Computed values

1. Na₂TaNbO₆ (space group P4/m, #83), (001) in-plane biaxial strain of +2%: AM05 calculated direct gap E_g,dir 1.913 eV
2. HfTaCSi (space group R3m, #160): PET-MAD-S 1.6 (machine-learned potential) C44 91.19 GPa, Poisson's ratio ν_H in the Hill approximation 0.311, v_L (polycrystal) 4.980 km/s, polycrystalline transverse sound velocity 2.609 km/s, elastic-constant Debye temperature T_D 355.8 K
3. body-centered cubic gold: DFT-LDA atomic volume 17 A^3/atom [experimental value: Au (Fm-3m): volume = 16.96 Å³/atom (diffraction)]
4. AuHgSn₈ (space group C222, #21): vdW-DF2 atomic volume 32 A^3/atom
5. Ga₂NP (space group R3m, #160): DFT (PBE) crystallographic density D_x 4.737 g/cm^3, average nearest-neighbor distance 2.089 angstrom, lattice parameter along the a axis 3.561 angstrom, unit-cell edge length c 17.66 angstrom, average distance from the Ga site to its first coordination shell 2.149 angstrom
6. sulfur (space group C2/m, #12): r2SCAN meta-GGA atomic volume 20 A^3/atom [experimental value: S (Fddd): volume = 25.76 Å³/atom (298 K, diffraction)]
7. TlGaSSe, nanosheet: SCAN (remark: doubtful) ionization potential 5.7 eV
8. In₂Al₂N₃P (space group Pmm2, #25): PET-OMAD-S (machine-learned potential) formation enthalpy -0.5 eV per atom